Simulation summary

According to r²SCAN, triclinic Si<sub>7</sub>C<sub>4</sub>Ge<sub>3</sub> (P1) has a unit cell dimension a of 3.376 Å, a b lattice parameter of 4.825 Å and a unit-cell parameter c of 12.53 Å. At the r²SCAN level, an In substitutional on Ge in tetragonal Cu<sub>2</sub>ZnGeTe<sub>4</sub> (I-4) (site fraction 1/5) shows a unit cell dimension a of 6.034 Å, a unit-cell parameter c of 12.04 Å, a mean dopant-site bond length (CN = 4) of 2.790 Å and a change in average atomic volume of 0.693 %. At the PBEsol level, cubic Gd<sub>3</sub>S<sub>4</sub> (I-43d) shows a unit cell dimension a of 8.286 Å. In experiments on Gd3S4 (I-43d), a = 8.37 Å (polycrystal, 295 K, powder X-ray diffraction). At the r²SCAN level, a Zr substitutional on Nb in monoclinic NbAl<sub>5</sub> (C2/c) (site fraction 1/6) shows a unit cell dimension a of 8.710 Å, a b lattice parameter of 5.020 Å, a unit-cell parameter c of 9.353 Å, a mean dopant-site bond length (CN = 12) of 2.881 Å and a change in average atomic volume of 1.358 %. At the r2SCAN+rVV10 level, monoclinic RhMnSe<sub>4</sub> (P2/m) shows a unit cell dimension a of 5.316 Å, a b lattice parameter of 3.650 Å, a unit-cell parameter c of 6.189 Å, a volumetric mass density of 6.551 g/cm3, a mean distance to the closest neighbouring atom of 2.482 Å and a β angle of the conventional unit cell of 90.27 degrees. At the r²SCAN level, rhombohedral CaB<sub>2</sub>SiO<sub>6</sub> (R-3) shows a unit cell dimension a of 4.624 Å and a unit-cell parameter c of 15.32 Å. According to r²SCAN, a S substitutional on O in monoclinic Rb<sub>2</sub>IrO<sub>2</sub>F<sub>4</sub> (C2/m) (site fraction 1/8) has a unit cell dimension a of 10.29 Å, a b lattice parameter of 6.108 Å, a unit-cell parameter c of 4.866 Å, an average distance from the dopant site to its nearest neighbor of 2.168 Å and a change in average atomic volume of 3.688 %. At the PBEsol level, a (11-20) film of MnFe2Co (about 7 Å thick) (remark: doubtful) shows a unit cell dimension a of 4.226 Å, a b lattice parameter of 7.765 Å, a mean distance to the closest neighbouring atom of 2.346 Å and an out-of-plane distance between the outermost atoms of 6.113 Å.